{"compound": "Cs2KHTe2O8", "space_group": "C2/m", "method": "r²SCAN", "volume per atom [A^3/atom]": 20}
{"compound": "A15 triniobium germanide", "space_group": "Pm-3n", "system": "(111) biaxial strain, ε = -1.5%", "method": "LDA (VWN)", "calculated energy gap [eV]": 0.0, "experimental value": "unstrained Nb3Ge (A15, Pm-3n): band gap = 0 eV (a metal, no gap)"}
{"compound": "Li2MoTe4", "space_group": "I-42m", "method": "PBEsol+DMFT", "largest screened d-shell local moment in the paramagnetic phase [Bohr magnetons]": 0.025, "max. d-shell μ_inst [Bohr magnetons]": 1.786}
{"compound": "PtCo5", "space_group": "P-62m", "method": "GGA-PBEsol", "remark": "without LO-TO splitting", "highest optical phonon frequency at Γ [1/cm]": 278}
{"compound": "barium metaniobate", "space_group": "Pmma", "system": "+2.4% (001) biaxial strain, out-of-plane dimension fixed", "method": "HSE06", "calculated minimum vertical band gap [eV]": 3.654, "experimental value": "unstrained BaNb2O6 (C2221): band gap = 3.77 eV (powder, diffuse reflectance)"}
{"compound": "Ta5Nb4", "space_group": "Fmmm", "system": "-2.25% uniaxial strain along [010]", "method": "PET-OMAD-S (machine-learned potential)", "volume per atom [A^3/atom]": 18}
{"compound": "Sr2In6Ga", "space_group": "P-3m1", "system": "at the lattice parameters of Sr2In6Sn", "method": "r2SCAN+SOC", "remark": "doubtful", "density of states within about 0.2 eV of the Fermi energy [states/eV per atom]": 0.390}
{"compound": "Ti5VRhNi", "space_group": "Pmm2", "method": "GGA-PBEsol", "formation energy [eV/atom]": -0.3}
{"compound": "IrGa", "space_group": "Pnma", "method": "r²SCAN", "Debye temperature ΘD from the average sound velocity [K]": 238.6}
{"compound": "Ti4CoNiAl5", "space_group": "Pm", "system": "-1% biaxial strain in the (010) plane", "method": "EAM (force field)", "remark": "doubtful: it relaxed to a cell whose proportions differ from the given one's by over 8%", "strain-induced change in total energy [meV atom⁻¹]": 1.260, "half-trace of the in-plane stress tensor (compression negative) [GPa]": -1.224}
{"compound": "Ag7Cu2Sn3", "space_group": "P3m1", "method": "PET-OMat-S (machine-learned potential)", "formation energy [eV/atom]": 0.1}
{"compound": "C3H6CrN2O6", "space_group": "P21/m", "method": "HSE06", "calculated minimum vertical band gap [eV]": 2.874}
{"compound": "MgZnO2", "space_group": "P3m1", "system": "[11-20] axis strained uniaxially by +1.5%", "method": "rigid-ion Morse (force field)", "volume per atom [A^3/atom]": 12}
{"compound": "Fr3HI2", "space_group": "P-3m1", "method": "r²SCAN", "Hill-averaged shear modulus GH [GPa]": 3.92, "polycrystalline Young's modulus (Hill) [GPa]": 10.15, "elastic stiffness coefficient c11 [GPa]": 11.62, "elastic stiffness coefficient c12 [GPa]": 5.48, "elastic stiffness coefficient c13 [GPa]": 6.78}
{"compound": "BaCaSbBr", "space_group": "R-3m", "method": "r²SCAN", "remark": "doubtful: two programs disagree under PBEsol", "mh* (harmonic average over directions) [m_e]": 1.998}
{"compound": "W2As2Se", "space_group": "R-3m", "method": "LDA", "remark": "doubtful: it includes the strain energy of another functional's geometry", "formation energy [eV/atom]": 0.2}
{"compound": "Ru2TaVO8", "space_group": "Imm2", "system": "+2.4% biaxial strain in the (010) plane, other dimensions held", "method": "PET-MAD-S 1.6 (machine-learned potential)", "strain-induced change in total energy [meV atom⁻¹]": 21.84, "half-trace of the in-plane stress tensor (compression negative) [GPa]": 12.81}
{"compound": "MnGa4", "space_group": "Im-3m", "method": "GGA-PBEsol", "net magnetic moment μ [μ_B/atom]": 0.0}
{"compound": "SrLiAs", "space_group": "P63/mmc", "method": "r2SCAN0", "calculated energy gap [eV]": 2.8}
{"compound": "BeAs2", "space_group": "C2/c", "system": "(001) biaxial strain, ε = +0.8%", "method": "LAK", "mh* (harmonic average over directions) [m_e]": 0.220}
{"compound": "Ta2Nb2SiC2", "space_group": "R3m", "system": "+2.4% biaxial strain in the (0001) plane", "method": "r²SCAN", "density of states within about 0.2 eV of the Fermi energy [states/eV per atom]": 0.485, "half-trace of the in-plane stress tensor (compression negative) [GPa]": 5.619}
{"compound": "Sr2IrPtGa4", "space_group": "Amm2", "system": "(001) biaxial strain, ε = +0.75%", "method": "GGA-PBEsol", "calculated energy gap [eV]": 0.0}
{"compound": "ZrFeRhGa", "space_group": "F-43m", "method": "HSE06", "remark": "doubtful: it includes the strain energy of another functional's geometry", "formation energy [eV/atom]": -0.5}
{"compound": "Fe2PtCoNi4", "space_group": "P4/mmm", "method": "MACE-MPA-0 (machine-learned potential)", "K0 [GPa]": 216}
{"compound": "TiPd2Ag4", "space_group": "C2/m", "system": "-0.5% uniaxial strain along [010]", "method": "r²SCAN", "distance from Pd to its farthest first-shell neighbor [Å]": 3.151}
{"compound": "Ag3In4Sn", "space_group": "P4mm", "system": "at the lattice parameters of Ni3In4Sn", "method": "TPSS", "remark": "doubtful", "density of states within about 0.2 eV of the Fermi energy [states/eV per atom]": 0.323}
{"compound": "Zn3SnHg2S6", "space_group": "P1", "system": "[100] axis strained uniaxially by -3.6%", "method": "HSE06", "distance from Sn to its farthest first-shell neighbor [Å]": 2.854, "average transverse strain [%]": 1.531}
{"compound": "HfW4Si3C8", "space_group": "P3m1", "method": "SCAN", "density of states within about 0.4 eV of the Fermi energy [states/eV per atom]": 0.400}
{"compound": "Sr2RuS4", "space_group": "I4/mmm", "method": "LDA", "formation energy [eV/atom]": -1.5}
{"compound": "HgPbSe", "space_group": "P3m1", "method": "r²SCAN", "formation energy [eV/atom]": -0.3}
{"compound": "SiO2", "space_group": "Ia-3d", "system": "+1.5% biaxial strain in the (111) plane", "method": "HSE06", "calculated minimum vertical band gap [eV]": 7.342, "experimental value": "unstrained SiO2 (P42/mnm): optical gap = 8.75 eV (single crystal, 290 K, optical absorption threshold)"}
{"compound": "AgZnGaS3", "space_group": "Cm", "method": "HSE06", "min. Zn–1NN distance [Å]": 2.306, "distance from Zn to its farthest first-shell neighbor [Å]": 2.407}